Pb3Cd2Se5 (space group C2/m), (010) surface, 12.0 Å film by LAK → ionization energy 4.84 eV
monoclinic HfSn3S8 (space group C2/m), 2D form, number of layers: 2 by GGA-PBE → ionization energy 6.87 eV
lanthanum lutetium oxide, (11-20) thin film, ≈8-Å-thick layer, indices in the ordered crystal's lattice basis by PBE0@PBE → ionization energy 5.87 eV
monoclinic GaB2N2As (space group Cm), (010) surface plane, 9.1 Å slab by LDA (remark: doubtful: the cells may differ in a second way, such as a distortion that only some of them made, so their differences needn't come from the stated change) → ionization energy 5.33 eV
ZnAl2P2I2, sheet by optB88-vdW (remark: doubtful) → ionization energy 5.17 eV
monoclinic ordered Hf0.5Zr0.5O2 (space group Pc), (010) surface plane, 10.1 Å slab by BLYP → ionization energy 6.92 eV
orthorhombic Ga2AlAs3 (space group Imm2), (010) surface plane, 18.1 Å slab by r²SCAN → ionization energy 5.35 eV
In3Al2GaSe4Te2, 2D form by PBE+SOC → ionization energy 5.35 eV
1T-HfSe2 (space group P-3m1), sheet, 2 layers by PBE+D3(BJ) → ionization energy 5.44 eV
hexagonal tungsten disulfide (space group P63/mmc), 2D form, thickness 1 layer by HSE03 → ionization energy 5.96 eV [measured: WS2 (R3m): ionisation energy 5.74 eV (film, 1 layer)]
ZrTiO4 (space group P2/c), (001) surface, 10.2 Å film by LDA → ionization energy 6.16 eV
vacancy-ordered double perovskite Cs2SnBr6 (space group Fm-3m), (111) surface, 12.5 Å film by GGA-PBEsol → ionization energy 6.27 eV
4H-SiC (space group P63mc), (10-10) surface, 5.4 Å film, hydrogen-capped by WC → ionization energy 5.09 eV
monoclinic Hg3S2Se (space group Cm), (010) surface plane, 12.6 Å slab by HSE → ionization energy 5.89 eV
α-lead(II) oxide (space group P4/nmm), 2D form, number of layers: 2 by LDA → ionization energy 4.59 eV
tetragonal In2Ga3PAs4 (space group I-4m2), (100) surface plane, 4.1 Å slab by PBE+D3(BJ) → ionization energy 5.10 eV
monoclinic Ge2NPO (space group Cc), (010) surface plane, 12.4 Å slab by HSE06@PBE → ionization energy 6.22 eV
AlBN2, (11-20) thin film, parent-cubic {110} orientation, thickness of about 7 Å, with replacement of the outermost aluminum by antimony by optB88-vdW → ionization energy 5.13 eV
hexagonal NaBeAs (space group P63/mmc), (11-20) surface plane, 5.7 Å slab by GGA-PBE → ionization energy 4.38 eV
In2TeS (space group Pmn21), (110) surface, 7.8 Å film by GGA-PBEsol → ionization energy 5.44 eV
monoclinic HfSn2Se6 (space group C2/m), 2D form, number of layers: 2 by PBE+D3(BJ) → ionization energy 5.81 eV
hexagonal boron nitride (space group P-6m2), 2D form, number of layers: 2 by HSE (remark: doubtful) → ionization energy 6.61 eV
orthorhombic InGaAlAs3 (space group Imm2), (100) surface plane, 8.2 Å slab by SCAN → ionization energy 5.21 eV
tetragonal ordered Sn0.5Si0.5O2 (space group P-421m), (100) surface plane, 8.9 Å slab by r2SCAN+D3(BJ)-ATM → ionization energy 8.01 eV
hexagonal diamond tin, (0001) surface plane, H-passivated thin film, t = 7.6 Å by rSCAN → ionization energy 4.78 eV
monoclinic WMoSSe3 (space group Cm), 2D form, number of layers: 2 by r2SCAN+rVV10 (remark: doubtful) → ionization energy 5.50 eV
monoclinic ordered PbS0.8Se0.2 (space group C2/m), (100) surface plane, 18.5 Å slab by PW91 → ionization energy 4.57 eV
wurtzite InN (space group P63mc), (10-10) surface, 12.3 Å film by GGA-PBE → ionization energy 5.21 eV
Ga6TeS5, 2D form by GGA-PBE (remark: doubtful) → ionization energy 6.18 eV
rhombohedral ordered AlP0.4As0.6 (space group R3m), (11-20) surface plane, 8.0 Å slab by PBE+D4 → ionization energy 5.44 eV
rhombohedral aluminum carbide, (11-20) surface plane, 8.3 Å slab by HSEsol → ionization energy 5.27 eV
trigonal AlCu2InO4 (space group P-3m1), (11-20) surface plane, 7.8 Å slab by r²SCAN → ionization energy 4.47 eV